[HSE06] In3S4 [Cmmm]: near-Fermi-level density of states (DOS, window half-width ≈ 0.2 eV) = 0.116 states/eV per atom
[ωB97X] C2H6Hg [P21/c]: calculated energy gap = 9.67 eV
[LDA] TiW5 [C2/m]: near-Fermi-level density of states (DOS, window half-width ≈ 0.2 eV) = 0.421 states/eV per atom
[r2SCAN] C6H11I3N2O [P21/c], at 2 GPa: volume per atom = 12.3 Å^3/atom; vs experiment: C6H11I3N2O (P21/c) at ambient pressure: volume = 13.64 Å³/atom (150 K, diffraction)
[HSE06] Ba2SrZr3O9 [Pmm2]: calculated energy gap = 4.78 eV
[PET-OMAD-S (machine-learned potential)] Mo2P [I4/mcm]: formation enthalpy = -0.46 eV atom⁻¹
[r2SCAN] CaCu4In [F-43m], +3% biaxial strain in the (110) plane: volume per atom = 16.1 Å^3/atom
[LAK] CsAgAu2Se2 [C2/m], +1.6% biaxial strain in the (001) plane: me* = 0.41 m₀
[LMBJ] Pb4S3Se [Amm2] (remark: doubtful): mh* (harmonic average over directions) = 0.324 m₀
[r2SCAN] In2AgP [Cmcm], on the lattice of Na2AgP: near-Fermi-level density of states (DOS, window half-width ≈ 0.2 eV) = 0.386 states/eV per atom
[DD-r2SCANH+SOC] CdHgS2 [Pna21]: calculated lowest direct bandgap = 1.519 eV
[PBEsol] Na2CdSnCl6 [R3]: lowest optical-branch frequency at the BZ center (negative for an imaginary mode) = 65.22 cm-1
[rVV10] C5H3Br2N [Fmm2] (remark: without LO-TO splitting): highest Γ-point phonon frequency = 3133 cm-1
[WC] Fe6GaSn [P-6m2]: near-Fermi-level density of states (DOS, window half-width ≈ 0.2 eV) = 0.593 states/eV per atom, spin polarization near the Fermi level = -21.93 %, largest atomic spin magnetic moment = 2.239 Bohr magnetons
[r2SCAN] MgHf2Ni9 [P4/mmm], +1.6% biaxial strain in the (001) plane: lattice strain Δd/d0 of the (001) planes = -1.738 %
[PBEsol] Hf2Al2NbN5 [R-3m]: lowest optical-branch frequency at the BZ center (negative for an imaginary mode) = 92.10 cm-1